Computed values

Formula; Symmetry; Case; Theory; Remark; Result; measured
KAs₄O₆I; P6/mmm; -; G0W0 with the Bethe-Salpeter equation (from r2SCAN); estimated for the indirect exciton, with the direct one at 4.61 eV; computed optical gap E_opt from G_0W_0 plus the Bethe-Salpeter equation 4.09 eV; -
TlPb₂Cl₇; P2₁/m; -; G0W0@r2SCAN; -; one-shot GW band gap 3.95 eV; -
TlBiCl6; C2/m; -; optB88-vdW; -; ΔH_f -1.00 eV atom⁻¹; -
SrSn₃S₄; Cm; -; DFT-HSE06; -; computed E_g^dir 1.79 eV; -
YPb₂(0 2 1) slab; Cmcm; -; DFT-PBE; -; vacuum work function 3.92 eV; -
Os₄B₅; P6₃/mmc; -; DFT-r2SCAN; -; "ρ_calc 15.18 g/cm^3; E_compound − E_competing phases 47 meV per atom; cohesive energy 7.28 eV atom⁻¹"; -
Pt₃Sn/Pt(111) (ε = +1.5%, T = 100 °C); -; -; VASP (RPBE); -; "d-band center relative to the Fermi level -2.04 eV; minimum energy change for swapping with a second-layer atom 0.23 eV; atop M–CO stretch frequency 493 cm^-1; desorption temperature (T_d) 368 K; coverage of CO 0.43 ML"; -
3-fold coordinated fluorine atom in a 2 nm HfO₂ dielectric (1.07 nm SiO₂ underlayer, +0.4 V dipole); -; -; our DFT code (r2SCAN, Freysoldt); -; "binding energy E_b 0.000 eV; log₁₀ of the threshold voltage shift ΔV_th in mV -0.862; log10 of the gate leakage current density in A/cm² -2.65; log10 of the burst (telegraph) noise in µV 1.88"; -
LaBiCl₆; P-6; -; r2SCAN+rVV10; -; net magnetic moment μ 0.00 μB/atom; -
TaC on 1.2 nm HfO2 and 0.4 nm SiO2, oxygen plane with 3 C; -; -; our DFT code (LDA); -; "threshold voltage V_th 0.385 V; channel charge per unit area 7.33 10¹²/cm²; effective work function (EWF) 4.57 eV; work per unit area to separate the interface into two free surfaces 9.44 J/m2"; -
CsLi3Pt6; P-31m; -; DFT-PBE; -; "ρ_calc 10.90 g/cm^3; E_compound − E_competing phases -36 meV per atom; cohesive energy 4.36 eV atom⁻¹; total DOS at the Fermi energy 0.31 per eV per atom"; -
AcAlSi; P-6m2; -; DFT-PBEsol; -; "ρ_calc 6.42 g/cm^3; total DOS at the Fermi energy 0.21 per eV per atom"; -
Zr₂ReTc(1 1 0) slab; Fm-3m; -; r2SCAN+rVV10; -; vacuum work function 4.43 eV; -
Ir₃Ga(2 1 3) slab; I4/mmm; -; DFT-r2SCAN; -; surface energy γ 2.14 J/m2; -
CsLaBe4N4; P4/mcc; (101) surface; r2SCAN+rVV10; -; valence band maximum below the vacuum level 3.26 eV; -
Pb₄Hf₂Ta₂O₁₃; Imm2; -; r2SCAN+rVV10; -; mean atomic volume 14.4 Å3/atom; -
BPO₄ with the ATS framework at 400 K and 2 bar; -; 100% SF₆; our DFT code (PBE-D4); -; activation barrier for intracrystalline diffusion 0.309 RT; -
ZrSe₃; P2₁/m; -; r2SCAN+D4; -; ΔH_f -1.24 eV atom⁻¹; -
Ba₃Cu₂H₈; R-3m; -; DFT-HSE06; -; computed E_g^dir 3.16 eV; -
GaP containing 10^19.1 Be atoms/cm³, grown at 900 °C and anion richness 0.5 (0 = anion-poor, 1 = anion-rich); -; -; VASP (PBEsol with hybrid band edges); -; "log₁₀(p/cm⁻³) 19.03; acceptor depth 0.0392 eV; dopant chemical potential relative to saturation -0.126 eV"; -
Na₃NO₄; R3c; -; DFT-r2SCAN; -; E_compound − E_competing phases 32 meV per atom; -
orthorhombic SrPbO3; Pnma; -; r2SCAN+rVV10; -; mean atomic volume 14.6 Å3/atom; volume = 14.54 Å³/atom (diffraction)
Sr₃Ir₄Sn₄(3 2 1) slab; I-43m; -; r2SCAN+rVV10; -; surface energy γ 1.32 J/m2; -
BaP₃; C2/m; -; DFT-HSE06; -; computed E_g^dir 0.56 eV; -